Computed values

formula  symmetry  system  functional  result  expt.
C6H6N4O2  P-1  -2% biaxial strain in the (100) plane  HSE06+D3(BJ)  computed Eg (direct) 3.989 eV  -
C20H16Br2  P-1  +1.5% biaxial strain in the (001) plane, other dimensions held  rVV10  computed Eg (direct) 2.972 eV  -
C52H46Se4  P-1  -  sX-LDA  computed Eg (direct) 2.362 eV  -
β-TaNO  P21/c  -  HSE06  computed Eg (direct) 3.390 eV  smallest direct gap = 2.67 eV (powder, optical)
Ga7InSe5Te3  P3m1  +1.5% biaxial strain in the (0001) plane  r2SCAN50  computed Eg (direct) 2.984 eV  -
La2BiSbO4Te2  Amm2  -  HSE06  computed Eg (direct) 1.784 eV  -
ordered Bi2Se1.5Te1.5  R3m  on the lattice of Bi4S3Te3  HSE06  computed Eg (direct) 0.480 eV  -
NaAlSe2  I-42d  +1.6% uniaxial strain along [110]  HSE06  computed Eg (direct) 3.665 eV; harmonic average of the effective mass of holes over crystal directions 0.614 m₀; strain energy per atom 0.397 meV per atom; axial stress under uniaxial loading (tensile positive) 0.292 GPa  -